DFT results

Formula; Symmetry; System; Method; Remark; Result; measured
BaSrAu4O8; I-4; -; HSE06; -; "calculated smallest valence-to-conduction band separation at the same k-point 3.18 eV; calculated fundamental gap including spin–orbit effects 3.06 eV"; -
Li5Al3Se6I2; No. 217; -; HSE06; -; calculated energy gap 3.89 eV; -
Rb5Ce2GdS8; No. 8; -; r2SCAN+rVV10; the magnetic order is undecided; "highest magnetic moment on any atom 6.97 μ_B; μ0M 0.06 T; energy of the lowest non-ferromagnetic order relative to the ferromagnetic state -1 meV per magnetic atom"; -
TiW4C5; P-6m2; (10-11) surface; r2SCAN; -; surface energy 3.58 J/m^2; -
Nb2AlC MAX phase; -; -; r2SCAN; -; "density 6.41 g/cm3; energy above the lowest-energy combination of other phases 1 meV/atom; E_coh 6.61 eV atom⁻¹; DOS(EF) 0.39 per eV per atom"; density 6.5 g/cm³
Li2TbYTe4; No. 8; -; r2SCAN+rVV10; -; bulk modulus B 38 GPa; -
LaCo2B2C; No. 139; -; r2SCAN+rVV10; -; "density 6.90 g/cm3; E_coh 6.05 eV atom⁻¹; DOS(EF) 0.359 per eV per atom"; -
Ta55Sb8Se10; No. 5; -; r2SCAN; -; formation enthalpy -0.23 eV atom⁻¹; -
BiMg16Sb7N24 (11-1); No. 6; -; r2SCAN; -; surface energy 1.72 J/m^2; -
Hf3InN (100); No. 221; -; r2SCAN; -; surface energy 1.50 J/m^2; -
Zn3SeS2; Imm2; -; HSE06; -; calculated energy gap 2.92 eV; -
BaTh3RuS3; P4/mmm; -; r2SCAN+rVV10; -; formation enthalpy -1.64 eV atom⁻¹; -
zinc-blende magnesium selenide; No. 216; start: r²SCAN; GW (G₀W₀@r2SCAN); -; calculated energy gap 4.63 eV; band gap 4.0 eV (zincblende)
Zr2Ni3Pd3; P3m1; -; r2SCAN; -; "density 9.69 g/cm3; energy above the lowest-energy combination of other phases 43 meV/atom; E_coh 5.31 eV atom⁻¹; DOS(EF) 0.18 per eV per atom"; -
Al2Te3; I-42d; (001) surface; r2SCAN; -; valence band maximum below the vacuum level 5.83 eV; -
Y4V3SiO16; No. 21; -; r2SCAN+U; -; volume per atom 13.1 Å³ per atom; -
Ba3SnGe3Se; Pnma; -; HSE06; -; "calculated smallest valence-to-conduction band separation at the same k-point 1.49 eV; calculated fundamental gap including spin–orbit effects 1.27 eV"; -
TiRu3Al2; No. 164; -; r2SCAN; -; volume per atom 13.6 Å³ per atom; -
Lu3MgAs3Te; P4/nmm; (001) surface; r2SCAN+rVV10; -; electron work function 4.67 eV; -
Au; P-3m1; -; r2SCAN+rVV10; -; "density 17.57 g/cm3; energy above the lowest-energy combination of other phases 106 meV/atom; E_coh 3.71 eV atom⁻¹; DOS(EF) 0.29 per eV per atom"; "Au (Fm-3m): cohesive energy 87.6 kcal/mol (298 K); Au (ccp, Fm-3m): density 19.32 g/cm³ (293 K)"
Ti2TaAu2N2 (0001); No. 194; -; r2SCAN; -; surface energy 1.00 J/m^2; -
germanium monosulfide (GeS); No. 62; -; HSE06; -; "calculated smallest valence-to-conduction band separation at the same k-point 1.16 eV; calculated fundamental gap including spin–orbit effects 1.06 eV"; "GeS (layered orthorhombic, Pnma): smallest direct gap 1.66 eV (nanostructure, 300 K, photoluminescence); GeS (phase not stated): band gap 1.65 eV (direct)"
Cd2SbBr2; No. 4; -; r2SCAN; -; "elastic shear modulus 11 GPa; tensile modulus 29 GPa"; -
GaAl3O6; No. 146; -; TASK; -; calculated energy difference ΔEg between the smallest direct and fundamental band gaps in TASK 0.06 eV; -